{"formula": "GeSiO4", "sg": "P321", "case": "+2% uniaxial strain along [0001]", "xc": "revPBE+D3(BJ)", "mean atomic volume [A^3/atom]": 16.5}
{"formula": "2H-silicon carbide", "xc": "LDA", "CBM effective mass [m_0]": 0.36, "experimental value": "SiC (phase not stated): electron mass = 0.6 m_e"}
{"formula": "Pt3S2Se4", "sg": "P3m1", "case": "+0.5% biaxial strain in the (0001) plane", "xc": "PBE+D3(BJ)", "mean atomic volume [A^3/atom]": 18.9}
{"formula": "FeSi-type ruthenium monosilicide", "sg": "P213", "xc": "PBE", "mean atomic volume [A^3/atom]": 13.3}
{"formula": "Pb4GeSn3", "sg": "P2", "xc": "LAK", "DOS within ~0.2 eV of E_F [states/eV per atom]": 0.141}
{"formula": "Cs2LiMnF6", "sg": "Fm-3m", "xc": "PBE+U", "net magnetic moment μ [μ_B/atom]": 0.40}
{"formula": "Sc2InAlN4", "sg": "R-3m", "case": "+2.4% biaxial strain in the (0001) plane", "xc": "PBEsol", "mean atomic volume [A^3/atom]": 11.2}
{"formula": "Cu2ZnSnS4 (CZTS)", "sg": "I-42m", "case": "+1.6% biaxial strain in the (100) plane", "xc": "PBE", "remark": "doubtful", "(100) out-of-plane strain [%]": -1.988}
{"formula": "CrTaN2", "sg": "P4/mmm", "case": "spins alternating (100) planes", "xc": "TPSS", "DOS within ~0.4 eV of E_F [states/eV per atom]": 0.520, "maximum site-projected spin moment [μB]": 2.322}
{"formula": "MnFeNi2", "sg": "Pmm2", "case": "-3.6% uniaxial strain along [100], other dimensions held", "xc": "SCAN", "remark": "doubtful: the result may owe much to the strain of another method's geometry", "DOS within ~0.4 eV of E_F [states/eV per atom]": 0.822, "spin polarisation of the electronic states near the Fermi level [%]": -11.76, "maximum site-projected spin moment [μB]": 2.892}
{"formula": "Zn2CdHgS4", "sg": "P-42m", "xc": "Stillinger-Weber (force field)", "remark": "without LO-TO splitting", "top zone-centre optical mode [cm^-1]": 445}
{"formula": "BaCrSb2", "sg": "I4/mmm", "case": "-0.8% uniaxial strain along [001]", "xc": "PET-OMat-S (machine-learned potential)", "mean atomic volume [A^3/atom]": 31.1}
{"formula": "cubic double perovskite BYNO", "xc": "PBEsol", "mean atomic volume [A^3/atom]": 14.9, "experimental value": "volume = 14.99 Å³/atom (diffraction)"}
{"formula": "SnSi7", "sg": "Cm", "case": "+4.5% uniaxial strain along [100]", "xc": "r2SCAN", "unit cell dimension a [Å]": 15.31, "lattice constant b [Å]": 3.906, "c lattice constant [Å]": 6.834, "ρ_calc [g/cm3]": 2.941, "mean nearest-neighbor separation [Å]": 2.397, "shortest Sn–neighbor distance in the first coordination shell [Å]": 2.517}
{"formula": "K2Mn2O3", "sg": "P21/c", "case": "-2.25% biaxial strain in the (100) plane", "xc": "PBE", "unit cell dimension a [Å]": 6.146, "lattice constant b [Å]": 6.308, "c lattice constant [Å]": 6.403, "ρ_calc [g/cm3]": 3.450, "mean nearest-neighbor separation [Å]": 2.213, "shortest O–neighbor distance in the first coordination shell [Å]": 2.014}
{"formula": "NbWO4", "sg": "I-4m2", "case": "+2.25% uniaxial strain along [100]", "xc": "LDA", "DOS within ~0.2 eV of E_F [states/eV per atom]": 0.236, "E_strain [meV per atom]": 12.02, "uniaxial stress (tension positive) [GPa]": 15.53}
{"formula": "CaCr2PAs", "sg": "P3m1", "case": "at 4 GPa", "xc": "PBE", "unit cell dimension a [Å]": 3.856, "c lattice constant [Å]": 6.992, "ρ_calc [g/cm3]": 4.609, "mean nearest-neighbor separation [Å]": 2.465, "mean distance between the Cr site and its first-shell neighbors [Å]": 2.482}
{"formula": "BiIn2GaSe6", "sg": "R3", "xc": "PBE0@PBE", "calculated direct band gap [eV]": 2.099}
{"formula": "In2CuSn", "sg": "P4/mmm", "xc": "PET-OMat-S (machine-learned potential)", "isotropic shear modulus μ (Hill approximation) [GPa]": 8.92, "Hill-averaged Young's modulus [GPa]": 25.26, "c11 [GPa]": 72.74, "c12 [GPa]": 31.01, "c13 [GPa]": 45.23, "c33 [GPa]": 66.16}
{"formula": "TiTaNb2N4", "sg": "P3m1", "case": "+3% biaxial strain in the (0001) plane", "xc": "LDA", "DOS within ~0.2 eV of E_F [states/eV per atom]": 0.333}
{"formula": "SnSi9C2", "sg": "Cm", "case": "-1% uniaxial strain along [010]", "xc": "GFN1-xTB (tight binding)", "DOS within ~0.4 eV of E_F [states/eV per atom]": 0.131, "E_strain [meV per atom]": 0.841, "uniaxial stress (tension positive) [GPa]": -1.178}
{"formula": "GeSi3O8", "sg": "P321", "case": "P321 order with 50% unlike pairs", "xc": "MACE-MPA-0 (machine-learned potential)", "mean atomic volume [A^3/atom]": 16.8}
{"formula": "MgZn3S4", "sg": "P3m1", "case": "-1.2% uniaxial strain along [0001]", "xc": "PBEsol", "static relative permittivity": 8.4}
{"formula": "ScInN2", "sg": "P3m1", "case": "+1.2% biaxial strain in the (0001) plane", "xc": "HSE06", "calculated direct band gap [eV]": 2.314}